Computed values

Task: estimate the DFT (PBE) result for FeTeSe (100) in Pmn2$_{1}$ (3.8 Å film) (remark: doubtful).
Answer: average distance from each atom to its closest neighbor 2.297 Å, distance between the top and bottom atomic planes of the slab 2.556 Å and minimum distance between any two atoms 2.236 Å

Q: What does PBE+D3(BJ) give for a 2D form of Hf$_{3}$TiS$_{8}$ in P2/m (1 layer)?
A: The ΔE$_{f}$ is -1.53 eV atom⁻¹.

Task: estimate the SevenNet-0 (machine-learned potential) result for B2NP in R3m.
Answer: volume per atom 8.7 Å³ per atom

Task: estimate the vdW-DF-C09 result for a sheet of AlVSe2Te2 in Pm (1 layer) (remark: doubtful: it includes the strain energy of another functional's geometry).
Answer: ΔE$_{f}$ -0.38 eV atom⁻¹

Q: What does DFT (PBEsol) give for the neutral titanium vacancy (V$_\text{Ti}$) (site 2 of 2) in TiTaNbC$_{3}$ in Pm (24-atom cell)?
A: The average outward displacement of the defect's nearest neighbors is 0.059 Å and the largest atomic shift in the host crystal is 0.070 Å.

Task: estimate the DFT (PBE) result for ilmenite-type LiNbO$_{3}$.
Answer: unit-cell parameter a 5.242 Å, unit-cell edge length c 14.43 Å, volumetric mass density 4.291 g/cm³, average distance from each atom to its closest neighbor 1.947 Å and mean interatomic distance between lithium and its 6 nearest neighbouring atoms 2.223 Å
Experiment gives LiNbO3 (R-3) a = 5.212, c = 14.356 Å (powder, Powder X-ray Rietveld refinement). Experiment gives LiNbO3 (trigonal, R3c) a density of 4.64 g/cm³ (X-ray density).

Task: estimate the DFT-LDA result for the (010) surface of Cd2ZnSeTe2 in Imm2 (6.5 Å film).
Answer: CBM depth below vacuum 4.22 eV

Task: estimate the PET-MAD-S 1.6 (machine-learned potential) result for the (101) surface of phi-AgIn2 in I4/mcm (6.5 Å film).
Answer: γ$_{surf}$ 0.58 J/m^2

Q: What does LDA+SOC give for Ta$_{2}$W$_{2}$Mo (010) in Cm (9.0 Å film)?
A: The N(E) within ~0.2 eV of E$_{F}$ is 0.757 states/eV per atom.

Q: What does PET-OMat-S (machine-learned potential) give for a neutral Zr vacancy in ZrTaC2 in P4/mmm (32-atom cell, from the pure elements)?
A: The defect formation enthalpy ΔH$_{f}$ is 6.26 eV.

Task: estimate the AM05 result for the (010) surface of In2GaAlN4 in Cm (5.0 Å film).
Answer: ionisation energy 5.06 eV

Task: estimate the DFT (PBEsol) result for fct CoPt (110) (5.6 Å film).
Answer: net magnetization 1.27 μB per atom